DFT (PBE) predicts that Li2H2OS (space group Pm) (remark: doubtful) has a harmonic mean of the directional hole effective masses of 0.814 m₀.

DFT-LDA predicts that HfNbN2 (space group C2/m) (R-3m order) has an electronic DOS in a window of about ±0.4 eV centered on the Fermi energy of 0.344 states/eV per atom.

PET-OMat-S+D3(BJ) (machine-learned potential) predicts that Al2SeS (space group P-6m2) (+1.6% biaxial strain in the (0001) plane, other dimensions held) (remark: without LO-TO splitting) has a maximum zone-center phonon frequency (no LO-TO splitting) of 463 cm⁻¹.

DFT (PBE) gives LaYO3 (space group P3m1) (on the lattice of LaScO3) an average nearest-neighbor distance ⟨dNN⟩ of 2.294 Å and an average nearest-neighbor distance at the 4-coordinate Y site of 2.202 Å.

DFT (PBEsol) predicts that intermetallic Ag₂Al₃ (space group No. 164) has a lowest optical-branch frequency at the BZ center (negative for an imaginary mode) of 69.88 cm⁻¹.

DFT (PBEsol) predicts that Ni3Al2 (space group P4/mmm) (+2.25% biaxial strain in the (001) plane, other dimensions held) (remark: doubtful) has a maximum site-projected spin moment of 0.179 μB.

DFT (PBE) predicts that lead titanium tin oxide (Pb₂TiSnO₆) (space group No. 123) has a harmonic mean of the directional hole effective masses of 0.501 m₀.

rev-vdW-DF2 gives tantalum tungsten selenide (TaWSe₄) (space group No. 187) a formation enthalpy of -0.70 eV per atom.

DFT (PBE) predicts that CoFe2 (space group Fmmm) (-2% biaxial strain in the (001) plane) has a longest Fe–X distance (X = first-shell neighbor) of 2.485 Å and a strain along the (001) plane normal of 1.362 %.

PET-OMAD-S (machine-learned potential) gives ReO3-type WO₃ (+1% biaxial strain in the (001) plane) an average volume per atom of 14.0 Å³/atom. When unstrained WO3 (P21/c) is measured, the volume is 13.22 Å³/atom (diffraction).

r2SCAN+SOC gives NiAs-type MgTe (at 3 GPa) an enthalpy difference with respect to wurtzite of -72.80 meV atom⁻¹.

PET-OMAD-S (machine-learned potential) predicts that SiSn (space group Imm2) has an average volume per atom of 26.7 Å³/atom.

PET-OMat-S (machine-learned potential) predicts that Ge3Si3N8 (space group C2) has an average volume per atom of 10.7 Å³/atom.

MACE-MPA-0 (machine-learned potential) predicts that strontium iron tantalum oxide (Sr₂FeTaO₆) (space group No. 123) (+1.5% uniaxial strain along [100]) has an elastic strain energy of 2.170 meV atom⁻¹ and a stress along the uniaxial loading direction (positive for tension) of 3.459 GPa.

rigid-ion Morse (force field) predicts that iron titanium oxide (Fe₂TiO₅) (space group No. 36) (+1.5% uniaxial strain along [100]) has an average volume per atom of 11.1 Å³/atom. In experiments on unstrained Fe2TiO5 (C2/c), the volume is 10.43 Å³/atom (diffraction).

PBE+U gives barium gold vanadium oxide (Ba₂AuVO₆) (space group No. 139) a maximum site-projected spin moment of 0.000 μB.